WC-type NbN; PBEsol; electronic DOS in a window of about ±0.2 eV centered on the Fermi energy 0.119 states/eV per atom; Voigt–Reuss–Hill shear modulus 223.4 GPa; VRH Young's modulus 549.4 GPa; C11 595.2 GPa; C12 224.1 GPa; C13 154.8 GPa; vs observed: NbN (hexagonal epsilon-NbN, P63/mmc): shear modulus = 200.5 GPa (ceramic, 300 K, ultrasonic interferometry); NbN (hexagonal): Young's modulus = 480 GPa
YAlAs2 (P4/mmm, no. 123); r2SCAN+rVV10 (remark: doubtful); electronic DOS in a window of about ±0.2 eV centered on the Fermi energy 0.217 states/eV per atom
SnTi3C2Ge2 (P3m1, no. 156); optB88-vdW; electronic DOS in a window of about ±0.2 eV centered on the Fermi energy 0.510 states/eV per atom
SiC (P-6m2, no. 187), starting model isostructural with WC; GFN1-xTB (tight binding); electronic DOS in a window of about ±0.2 eV centered on the Fermi energy 0.402 states/eV per atom; Fermi-surface average of v_F 5.727 10⁵ m/s; energy difference ΔE with respect to the P-6m2 phase 957.1 meV/atom
HfMoPt8 (P-1, no. 2), [001] axis strained uniaxially by +1.2%; PBEsol; electronic DOS in a window of about ±0.2 eV centered on the Fermi energy 1.038 states/eV per atom; strain energy E_s 1.896 meV/atom; longitudinal stress in uniaxial tension (+) or compression (−) 3.272 GPa
BiBa2NbO6 (P4/mmm, no. 123); PBE; electronic DOS in a window of about ±0.2 eV centered on the Fermi energy 0.123 states/eV per atom
WMo2 (Fmmm), +2% biaxial strain in the (100) plane; PBE; electronic DOS in a window of about ±0.2 eV centered on the Fermi energy 0.573 states/eV per atom; Fermi-surface average of v_F 7.209 10⁵ m/s; strain energy E_s 20.11 meV/atom; average in-plane stress (tensile positive) 10.08 GPa
K2PtCl6-type Rb2WCl6, -3% (111) biaxial strain, out-of-plane dimension fixed; revPBE; electronic DOS in a window of about ±0.2 eV centered on the Fermi energy 1.382 states/eV per atom
PtCuIr (F-43m, no. 216); PBEsol; electronic DOS in a window of about ±0.2 eV centered on the Fermi energy 1.814 states/eV per atom; Fermi-surface average of v_F 2.405 10⁵ m/s
ZrSiN2 (Pmmn, no. 59); LDA; electronic DOS in a window of about ±0.2 eV centered on the Fermi energy 0.208 states/eV per atom
AuGaPAs (Pmm2, no. 25); PBE; electronic DOS in a window of about ±0.2 eV centered on the Fermi energy 0.386 states/eV per atom; Fermi-surface average of v_F 6.425 10⁵ m/s
Cu4PtNi2Al (R-3m, no. 166); PBEsol; electronic DOS in a window of about ±0.2 eV centered on the Fermi energy 0.509 states/eV per atom
KAlRu2O6 (Imm2, no. 44), under biaxial strain of +0.5% in the (001) plane; r2SCAN+rVV10 (remark: doubtful: the average over energy may be far from the value at the Fermi level itself, and can even change the other way); electronic DOS in a window of about ±0.2 eV centered on the Fermi energy 0.590 states/eV per atom
PtNi4Al5 (P4/mmm, no. 123); PBE; electronic DOS in a window of about ±0.2 eV centered on the Fermi energy 0.429 states/eV per atom
KCu2AuO2 (Imm2); PBE (remark: doubtful); electronic DOS in a window of about ±0.2 eV centered on the Fermi energy 0.162 states/eV per atom
LiPtAuGa (F-43m, no. 216); LDA; electronic DOS in a window of about ±0.2 eV centered on the Fermi energy 0.320 states/eV per atom; Fermi-surface average of v_F 10.25 10⁵ m/s
PdNiGeSi (P4mm, no. 99), under biaxial strain of -0.8% in the (100) plane; RPBE; electronic DOS in a window of about ±0.2 eV centered on the Fermi energy 0.293 states/eV per atom
RuNiGaAl (P4mm), -3% biaxial strain in the (001) plane, other dimensions held; r²SCAN; electronic DOS in a window of about ±0.2 eV centered on the Fermi energy 0.321 states/eV per atom; Fermi-surface average of v_F 5.682 10⁵ m/s
WRe7 (Pmmm), +3% uniaxial strain along [100]; r²SCAN; electronic DOS in a window of about ±0.2 eV centered on the Fermi energy 0.745 states/eV per atom
HfZrGe2Si2 (C2); PBE; electronic DOS in a window of about ±0.2 eV centered on the Fermi energy 0.328 states/eV per atom
ZrMn2 (Fd-3m, no. 227), in the ZrZn2 lattice; PBE; electronic DOS in a window of about ±0.2 eV centered on the Fermi energy 1.164 states/eV per atom; spin polarization near the Fermi level 51.83 %; maximum spin magnetic moment on a single atom 1.561 μ_B
CdCuO2 (P4/nmm, no. 129); r2SCAN+rVV10; electronic DOS in a window of about ±0.2 eV centered on the Fermi energy 0.261 states/eV per atom
TaVO4 (Cmmm, no. 65), in the TaNbO4 lattice; PBE; electronic DOS in a window of about ±0.2 eV centered on the Fermi energy 0.442 states/eV per atom; spin polarization near the Fermi level 80.96 %; maximum spin magnetic moment on a single atom 1.653 μ_B
TaGeSi (P3212, no. 153); PBE; electronic DOS in a window of about ±0.2 eV centered on the Fermi energy 0.382 states/eV per atom